DFT results

With r²SCAN+rVV10, we obtain for CuS2 in C2/m, no. 12 a mean atomic volume of 16.4 Å3/atom. In experiments on CuS2 (P21), the volume is 15.46 Å³/atom (293 K, diffraction).
With DFT-PBEsol, we obtain for BaAgP in P-6m2, no. 187 a mean atomic volume of 25.1 Å3/atom. When BaAgP (P63/mmc) is measured, the volume is 25.76 Å³/atom (diffraction).
Calculations on Na2Zn2TeO6 in C2221, no. 20 with DFT-r2SCAN yield a mean atomic volume of 12.1 Å3/atom.
With DFT-r2SCAN, we obtain for Na3PrS3 in R-3c, no. 167 a mean atomic volume of 23.1 Å3/atom.
With DFT-r2SCAN, we obtain for Er3Ag3Sb4 in I-43d, no. 220 a mean atomic volume of 24.0 Å3/atom.
Calculations on Li5C3S2 in P-3m1 with DFT-PBE yield a mean atomic volume of 16.0 Å3/atom.
With r²SCAN+rVV10, we obtain for Li2Ti2WOF14 in Cc a mean atomic volume of 12.0 Å3/atom.
With DFT-r2SCAN, we obtain for Li2BaSrI6 in Amm2, no. 38 a mean atomic volume of 35.9 Å3/atom.
With DFT-r2SCAN, we obtain for Ba2Ge in Pnma a mean atomic volume of 39.0 Å3/atom. Measurements on Ba2Ge (Pnma) find a volume of 38.42 Å³/atom (diffraction).
Calculations on SrMnSbAs in Imm2, no. 44 with DFT-r2SCAN yield a mean atomic volume of 25.8 Å3/atom.
With DFT-PBE, we obtain for Au4Al in I4/m a mean atomic volume of 17.4 Å3/atom. As measured, Au4Al (P213) has a volume of 16.59 Å³/atom (diffraction).
Calculations on Sr2AlOsO6 in Cmmm, no. 65 with DFT-r2SCAN yield a mean atomic volume of 11.6 Å3/atom.
With r²SCAN+rVV10, we obtain for CsPbSb in P-4m2, no. 115 a mean atomic volume of 41.5 Å3/atom.
With DFT-r2SCAN, we obtain for NaSbTe2 in C2/c, no. 15 a mean atomic volume of 33.4 Å3/atom.
With DFT-r2SCAN, we obtain for Pt4Sn6Sb3Te3 in R3 a mean atomic volume of 26.7 Å3/atom.
With DFT-r2SCAN, we obtain for TmPd2Pb in Fm-3m a mean atomic volume of 19.5 Å3/atom.